Cu1 Ti4 Zn1 (space group P4/mmm) by LDA (remark: doubtful: it includes the strain energy of another functional's geometry) -> formation energy -0.13 eV per atom
As1 La2 Pd2 Sn1 (space group P-6m2) by vdW-DF3-opt2 (remark: doubtful: it includes the strain energy of another functional's geometry) -> formation energy -1.04 eV per atom
Ag1 Ca2 Y1 (space group P4mm) by mBEEF -> formation energy -0.16 eV per atom
Ag10 Hf1 Zr1 (space group I4/mmm) by HSE -> formation energy 0.04 eV per atom
Mo2 Se3 Te1 (space group C2/m) by MACE-MPA-0+D3(BJ) (machine-learned potential) -> formation energy -0.58 eV per atom
Re1 Ta4 (space group R-3m) by HSE -> formation energy -0.27 eV per atom
MgRuNiAl (space group F-43m) by r²SCAN -> formation energy -0.40 eV per atom
Cs2 Hg1 Se1 (space group Fm-3m) by HSE -> formation energy -0.83 eV per atom
As2 S2 Te1 (space group R3m) by RPA@r2SCAN -> formation energy -0.09 eV per atom
Al2 Ga1 In1 Sb4 (space group P-4m2) by PBEsol+D3 -> formation energy -0.10 eV per atom
Nb1 Ni8 (space group I4/mmm) by GGA-PBEsol -> formation energy -0.15 eV per atom
Mn1 O2 Se2 Sr2 Zn1 (space group Cm) by r2SCAN+rVV10 -> formation energy -2.07 eV per atom
As1 P1 Zn1 (space group I212121) by r²SCAN -> formation energy -0.17 eV per atom
Ag1 Sb1 Se1 (space group Pnma) by r²SCAN -> formation energy -0.13 eV per atom
Au3 Pd1 (space group Pmm2) by r²SCAN -> formation energy -0.06 eV per atom [measured: Au3 Pd1 (alloy, Fm-3m): formation enthalpy -32 kJ/mol (298 K, direct reaction calorimetry)]
Cd1 F6 Na1 Sc1 (space group P3) by LDA -> formation energy -3.30 eV per atom